Computed values

sodium pertechnetate [I-42m]
functional: r²SCAN
remark: without LO-TO splitting
highest optical phonon frequency at Γ: 945 1/cm

PrTa3O9 [Cmmm]
functional: r²SCAN
remark: without LO-TO splitting
highest optical phonon frequency at Γ: 984 1/cm

Bi2C2O10S [P-421m]
functional: r²SCAN
remark: without LO-TO splitting
highest optical phonon frequency at Γ: 1493 1/cm

WNa4O5 [P-1]
functional: r²SCAN
remark: without LO-TO splitting
highest optical phonon frequency at Γ: 791 1/cm

h-boron nitride [P63/mmc]
functional: r2SCAN+rVV10
remark: without LO-TO splitting
highest optical phonon frequency at Γ: 1371 1/cm
measured: highest zone-centre phonon 1366 cm⁻¹ (hexagonal, AA' stacking, Raman spectroscopy)

LiBaP [P63/mmc]
functional: r2SCAN+rVV10
remark: without LO-TO splitting
highest optical phonon frequency at Γ: 356 1/cm

BaMgAsH [P3m1]
functional: r²SCAN
remark: without LO-TO splitting
highest optical phonon frequency at Γ: 998 1/cm

V2SrTl4O8 [I41/a]
functional: r2SCAN+rVV10
remark: without LO-TO splitting
highest optical phonon frequency at Γ: 854 1/cm